DFT results

Crystal & Symmetry & Theory & Volume [Å3/atom] & experiment \\
\hline
bismuth scandate (BiScO$_3$) & No. 161 & r²SCAN+rVV10 & 14 & BiScO3 (C2): volume 13.73 Å³/atom (diffraction) \\
NaNdBr₄ & No. 2 & r2SCAN & 32 & - \\
ThRu & No. 63 & r2SCAN & 22 & - \\
Cu$_2$ZnIn$_2$Se$_5$ & No. 8 & HSE06 & 25 & - \\
K$_4$GeSe$_4$ & No. 218 & r²SCAN+rVV10 & 32 & - \\
TaNb$_4$Sb$_4$ & No. 87 & r²SCAN+rVV10 & 21 & - \\
Ba$_3$Se$_2$S & No. 164 & r²SCAN+rVV10 & 35 & - \\
ordered Ga$_{0.75}$Al$_{0.25}$N & No. 8 & r2SCAN & 11 & - \\
tristrontium aluminate (Sr$_3$Al$_2$O$_6$) & No. 1 & HSE06 & 17 & - \\
YScS$_3$ & No. 62 & r2SCAN & 21 & - \\
Sc3Ir2 & P-3m1 & r2SCAN & 19 & - \\
BeAl$_2$SiN$_4$ & No. 121 & HSE06 & 9 & - \\
Sr3Ag & Pnma & r2SCAN & 43 & - \\
Zr$_5$N$_2$ & No. 15 & r2SCAN & 17 & - \\
Y4Zr3O12 & P1 & r2SCAN & 13 & - \\
Sm$_6$MgGe$_2$S$_{14}$ & No. 143 & r2SCAN & 22 & - \\
BaCa$_6$Mg$_6$ & No. 71 & r2SCAN & 34 & - \\
YAuZn4 & P-6m2 & r2SCAN & 17 & - \\
BaAs$_2$S$_4$ & No. 1 & r²SCAN+rVV10 & 26 & - \\
Zr$_2$Zn$_2$In & No. 65 & r2SCAN & 19 & - \\
Er$_3$RuC$_4$ & No. 71 & r2SCAN & 13 & - \\
ZrGa$_3$ & No. 139 & r2SCAN & 17 & volume 17.21 Å³/atom (diffraction) \\
SrN2 & I4/mmm & LDA & 14 & - \\
Y$_5$CuS$_4$ & No. 87 & HSE06 & 21 & - \\